1. delafossite silver indium oxide, under biaxial strain of +0.5% in the (0001) plane: GGA-PBEsol second-order elastic constant C33 314.0 GPa, second-order elastic constant C44 11.54 GPa, energy difference ΔE with respect to the unstrained lattice 0.267 meV atom⁻¹, average of the two in-plane principal stresses (tension taken as positive) 0.959 GPa, Poisson's ratio νH in the Hill approximation 0.381
2. CdZnO2 (P3m1): rSCAN calculated lowest direct bandgap 0.404 eV
3. 3C-SiC (F-43m): GW (G0W0@PBEsol) calculated lowest direct bandgap 5.614 eV [experimental value: smallest direct gap 6.0 eV (3C, 298 K)]
4. ceria (CeO2) (Fm-3m), +0.75% biaxial strain in the (001) plane: WC calculated lowest direct bandgap 1.987 eV [experimental value: unstrained CeO2 (cubic fluorite, Fm-3m): smallest direct gap 3.27 eV (powder, UV-vis absorption)]
5. WRu2Pt (Fm-3m): WC electronic DOS in a window of about ±0.2 eV centered on the Fermi energy 1.036 states/eV per atom, average Fermi velocity 3.842 10⁵ m/s
6. SrZnSbF (P4/nmm): PET-OMAD-S (machine-learned potential) compression modulus 48 GPa
7. B2 ScAg (Pm-3m), +2% uniaxial strain along [001]: PET-OMAD-S (machine-learned potential) cell volume per atom 19.4 A^3/atom [experimental value: unstrained ScAg (Pm-3m): volume 19.86 Å³/atom (diffraction)]
8. AgAl (P-3m1): LDA (remark: doubtful) electronic DOS in a window of about ±0.2 eV centered on the Fermi energy 0.243 states/eV per atom
9. Zn3CdS4 (P-43m): PET-OMAD-S (machine-learned potential) G_VRH 28.56 GPa, polycrystalline Young's modulus (Hill) 75.59 GPa, highest Γ-point phonon frequency of the simulation cell 318.2 cm⁻¹, alloy formation enthalpy from the F-43m parent compounds ZnS and CdS 14.13 meV atom⁻¹, Poisson's ratio νH in the Hill approximation 0.323, longitudinal sound velocity vl (polycrystalline) 4.975 km s⁻¹
10. zinc(II) selenide (ZnSe), under biaxial strain of +1% in the (001) plane: PBE0@PBE calculated lowest direct bandgap 3.031 eV [experimental value: ZnSe (F-43m): band gap 2.7 eV (p-type)]
11. HfSiC2 (P3m1), under biaxial strain of -0.8% in the (0001) plane: GGA-PBEsol cell volume per atom 12.9 A^3/atom
12. hexagonal diamond elemental silicon, [1-100]–[11-20] shear strain: +2.25%: PET-MAD-S 1.6 (machine-learned potential) lowest optical phonon frequency at Γ (imaginary shown as negative) 119.1 cm⁻¹